Calculated properties

DFT-PBE run on CsCl-type FeAl, (001) biaxial strain, ε = +2.4% finished: density of states within about 0.2 eV of the Fermi level = 1.159 states/eV per atom, mean Fermi velocity = 2.879 10⁵ m/s, spin polarisation near the Fermi level = -76.89 %, largest spin moment on one atom = 0.769 μB, energy relative to the unstrained cell = 10.19 meV/atom, mean in-plane stress, positive in tension = 5.289 GPa [observed: unstrained FeAl (Pm-3m): ordered moment = 0 μB (for Fe)]
DFT-PBEsol run on HfNbN2 (P-6m2) finished: density of states within about 0.2 eV of the Fermi level = 0.337 states/eV per atom
DFT-r2SCAN run on Cu4 Pt1 (R-3m), (0001) biaxial strain, ε = +1% finished: density of states within about 0.2 eV of the Fermi level = 0.328 states/eV per atom, energy relative to the unstrained cell = 2.625 meV/atom, mean in-plane stress, positive in tension = 3.380 GPa
DFT (LDA) run on AlBAsSb (R3m) finished: density of states within about 0.2 eV of the Fermi level = 0.314 states/eV per atom
WC run on Ta1 Ti1 W2 (Pmmm) finished: density of states within about 0.2 eV of the Fermi level = 1.229 states/eV per atom, mean Fermi velocity = 4.487 10⁵ m/s
DFT-PBE run on Ge1 Mo1 Pd1 (P-62m), (10-10) biaxial strain, ε = +3% finished: density of states within about 0.2 eV of the Fermi level = 0.852 states/eV per atom, energy relative to the unstrained cell = 19.94 meV/atom, mean in-plane stress, positive in tension = 6.665 GPa
TPSS run on NdVO3 (Pm-3m) finished: density of states within about 0.2 eV of the Fermi level = 1.556 states/eV per atom, spin polarisation near the Fermi level = 85.64 %, largest spin moment on one atom = 3.115 μB
AM05 run on Cu1 Zn4 (C2/m), +3% strain along [100], no Poisson relaxation finished: density of states within about 0.2 eV of the Fermi level = 0.185 states/eV per atom
optB86b-vdW run on Ru2CuAl6 (C2/m), at 2.5 GPa finished: density of states within about 0.2 eV of the Fermi level = 0.214 states/eV per atom
PW91 run on Cu3 Ni1 (R-3m), (0001) biaxial strain, ε = +1% finished: density of states within about 0.2 eV of the Fermi level = 0.533 states/eV per atom, mean Fermi velocity = 5.327 10⁵ m/s
optB88-vdW run on Hf3 N4 Ti1 (Pm-3m) finished: density of states within about 0.2 eV of the Fermi level = 0.375 states/eV per atom
DFT-PBEsol run on breithauptite (NiSb) (P63/mmc), +2% biaxial strain in the (0001) plane, other dimensions held finished: density of states within about 0.2 eV of the Fermi level = 0.573 states/eV per atom, mean Fermi velocity = 5.661 10⁵ m/s, energy relative to the unstrained cell = 11.50 meV/atom, mean in-plane stress, positive in tension = 5.282 GPa